Calculated properties

Formula; Symmetry; System; measured; Functional; Result
cubic GeMgSr; F-43m; -; -; HSEsol; calculated min. direct gap 1.394 eV
Mg2GeO4; P-3m1; -1% biaxial strain in the (0001) plane; -; rigid-ion Morse (force field); "total energy per atom referenced to zero strain 1.467 meV per atom; average of the two in-plane principal stresses (tension taken as positive) -2.126 GPa"
trigonal MoPtTe4; P-3m1; -; -; DFT (PBEsol); enthalpy of formation -0.17 eV per atom
trigonal As2HgO6; P-31m; under biaxial strain of +2.25% in the (0001) plane, other dimensions fixed; -; PET-OMat-S (machine-learned potential); "total energy per atom referenced to zero strain 14.29 meV per atom; average of the two in-plane principal stresses (tension taken as positive) 7.982 GPa"
monoclinic LaO9Ta3; C2/m; -1% strain applied along the [010] axis; -; DFT (PBEsol); "maximum first-shell bond length around oxygen 2.126 angstrom; mean ε_trans 0.333 %"
tetragonal AsClCu2; P4mm; -; -; rev-vdW-DF2; enthalpy of formation -0.10 eV per atom
rutile-type O2Rh; -; -; -; DFT (PBEsol); ρ0 × λ (∥ c) 11.78 10⁻¹⁶ Ω m²
Ba2YNbO6; Fm-3m; -; volume 14.99 Å³/atom (diffraction); DFT (r2SCAN); volume per atom 15.1 Å³ per atom
L12 InPt3; Pm-3m; -; -; SevenNet-0 (machine-learned potential); "G_VRH 38.36 GPa; Young's modulus (Voigt–Reuss–Hill average) 108.0 GPa; elastic stiffness c11 230.8 GPa; elastic stiffness c12 176.3 GPa; elastic stiffness c44 48.19 GPa; Poisson's ratio (Hill) 0.407"
CsCl-type CoFe; -; -; saturation moment per atom 2.42 μB (ordered alloy); DFT (r2SCAN); magnetic moment per atom 2.38 μB per atom
monoclinic Al3InN4; Pm; ε_biax = +4.5% in the (001) plane; -; HSE06@PBE; calculated band gap Eg 2.87 eV
CdMnPI; Cm; +2% biaxial strain in the (001) plane; -; DFT (PBEsol); "density of states within about 0.4 eV of the Fermi energy 0.403 states/eV per atom; maximum spin magnetic moment on a single atom 3.235 μ_B; total energy per atom referenced to zero strain 1.999 meV per atom; average of the two in-plane principal stresses (tension taken as positive) 0.616 GPa"